Computed values

According to PET-OMat-S (machine-learned potential), GeSi3C3Sn (Pm) (remark: without LO-TO splitting) has a highest-frequency Γ mode without LO–TO splitting of 788 1/cm. At the GFN1-xTB (tight binding) level, fluorite-type nickel disilicide (+2.4% uniaxial strain along [001], other dimensions held) (remark: without LO-TO splitting) shows a highest-frequency Γ mode without LO–TO splitting of 174 1/cm. At the PBE level, Ga2Al2PSb3 (P-4m2) (remark: without LO-TO splitting) shows a highest-frequency Γ mode without LO–TO splitting of 340 1/cm. At the PBEsol level, CdSbS2Br (C2/m) (+3% uniaxial strain along [100], other dimensions held) (remark: without LO-TO splitting) shows a highest-frequency Γ mode without LO–TO splitting of 312 1/cm. At the PBE level, BaO (barium oxide) (P4/nmm) (remark: without LO-TO splitting) shows a highest-frequency Γ mode without LO–TO splitting of 289 1/cm. In experiments on BaO (Fm-3m), the highest zone-centre phonon is 146 cm⁻¹ (infrared TO mode). At the PET-OMat-S (machine-learned potential) level, WMo (Cmmm) (-4.5% biaxial strain in the (001) plane) (remark: without LO-TO splitting) shows a highest-frequency Γ mode without LO–TO splitting of 244 1/cm. According to PET-OMAD-S (machine-learned potential), HfW (Pm-3m) (+0.8% biaxial strain in the (110) plane) (remark: without LO-TO splitting) has a highest-frequency Γ mode without LO–TO splitting of 167 1/cm. At the PBEsol level, Mg2SnS3 (Immm) (remark: without LO-TO splitting) shows a highest-frequency Γ mode without LO–TO splitting of 277 1/cm. According to PET-OMAD-S (machine-learned potential), CdHgSTe (R3m) (remark: without LO-TO splitting) has a highest-frequency Γ mode without LO–TO splitting of 256 1/cm. At the SevenNet-l3i5 (machine-learned potential) level, Cd3ZnF8 (Cmmm) (remark: without LO-TO splitting) shows a highest-frequency Γ mode without LO–TO splitting of 443 1/cm. At the MACE-MPA-0 (machine-learned potential) level, CoPt (Pm-3m) (remark: without LO-TO splitting) shows a highest-frequency Γ mode without LO–TO splitting of 173 1/cm. According to SevenNet-l3i5 (machine-learned potential), ThPdSn (F-43m) (on the lattice of ThNiSn) (remark: without LO-TO splitting) has a highest-frequency Γ mode without LO–TO splitting of 146 1/cm. According to PET-OMat-S (machine-learned potential), CuAu-ordered InGaSb2 (P-4m2) (remark: without LO-TO splitting) has a highest-frequency Γ mode without LO–TO splitting of 191 1/cm. At the LDA level, cubic perovskite strontium titanate (-1.5% uniaxial strain along [111]) (remark: without LO-TO splitting) shows a highest-frequency Γ mode without LO–TO splitting of 573 1/cm. Experimentally, unstrained SrTiO3 (cubic perovskite, Pm-3m) has a highest zone-centre phonon of 546.1 cm⁻¹ (single crystal, 300 K, FTIR reflectivity). According to PET-MAD-S 1.6 (machine-learned potential), wurtzite zinc selenide (P63mc) (remark: without LO-TO splitting) has a highest-frequency Γ mode without LO–TO splitting of 208 1/cm. Experiment gives ZnSe (zincblende, F-43m) a highest zone-centre phonon of 207 cm⁻¹ (Raman scattering). According to PET-MAD-S 1.6+D3(BJ) (machine-learned potential), wurtzite CdS (P63mc) (-1.6% biaxial strain in the (0001) plane) (remark: without LO-TO splitting) has a highest-frequency Γ mode without LO–TO splitting of 315 1/cm. Experiment gives CdS (F-43m) a highest zone-centre phonon of 246 cm⁻¹ (film, 4.1 nm, 100 K, in situ resonant Raman). According to r2SCAN, Mg4PI5 (P-62m) (remark: without LO-TO splitting) has a highest-frequency Γ mode without LO–TO splitting of 391 1/cm. According to PBE, LaBaAlTiO6 (F-43m) (remark: without LO-TO splitting) has a highest-frequency Γ mode without LO–TO splitting of 740 1/cm. According to SevenNet-l3i5 (machine-learned potential), Ti2PtCu (P4/mmm) (remark: without LO-TO splitting) has a highest-frequency Γ mode without LO–TO splitting of 273 1/cm. At the PBEsol level, LaScPb (I4/mmm) (remark: without LO-TO splitting) shows a highest-frequency Γ mode without LO–TO splitting of 203 1/cm. At the MACE-MPA-0 (machine-learned potential) level, a freestanding sheet of HfSeTe (+1.5% biaxial strain in its plane) (remark: without LO-TO splitting) shows a highest-frequency Γ mode without LO–TO splitting of 190 1/cm. At the SevenNet-0 (machine-learned potential) level, ThCo2Ge2 (P4/nmm) (remark: without LO-TO splitting) shows a highest-frequency Γ mode without LO–TO splitting of 226 1/cm. According to PBE, HfPtSi (F-43m) (remark: without LO-TO splitting) has a highest-frequency Γ mode without LO–TO splitting of 252 1/cm. At the LDA level, hcp Rh (P63/mmc) (at 6 GPa) (remark: without LO-TO splitting) shows a highest-frequency Γ mode without LO–TO splitting of 271 1/cm. At the PBEsol+D3(BJ) level, InN (indium nitride) (remark: without LO-TO splitting) shows a highest-frequency Γ mode without LO–TO splitting of 568 1/cm. In experiments on InN (F-43m), the highest zone-centre phonon is 457 cm⁻¹ (film, Raman scattering). According to PET-MAD-S 1.6 (machine-learned potential), HgAgBr2 (R3m) (remark: doubtful: it relaxed to a cell whose proportions differ from the given one's by over 8%; without LO-TO splitting) has a highest-frequency Γ mode without LO–TO splitting of 157 1/cm. At the PBEsol level, Ca2ZrTiO6 (Fm-3m) (remark: without LO-TO splitting) shows a highest-frequency Γ mode without LO–TO splitting of 886 1/cm. According to PET-OMat-S (machine-learned potential), NaSi2 (P4132) (remark: without LO-TO splitting) has a highest-frequency Γ mode without LO–TO splitting of 436 1/cm. At the LDA level, Ga2SeS (P-6m2) (-1.5% biaxial strain in the (0001) plane) (remark: without LO-TO splitting) shows a highest-frequency Γ mode without LO–TO splitting of 363 1/cm. Measurements on unstrained GaSe0.5S0.5 (alloy, layered hexagonal, P63/mmc) find a highest zone-centre phonon of 340 cm⁻¹ (Raman spectroscopy). At the SevenNet-l3i5 (machine-learned potential) level, SrAl2PbO6 (P4/mmm) (remark: without LO-TO splitting) shows a highest-frequency Γ mode without LO–TO splitting of 648 1/cm. At the PET-OMat-S (machine-learned potential) level, KLiSnN2 (P-4m2) (+1% biaxial strain in the (100) plane, other dimensions held) (remark: without LO-TO splitting) shows a highest-frequency Γ mode without LO–TO splitting of 519 1/cm. According to PBEsol, Hg4SSe2Te (P3m1) (remark: without LO-TO splitting) has a highest-frequency Γ mode without LO–TO splitting of 241 1/cm.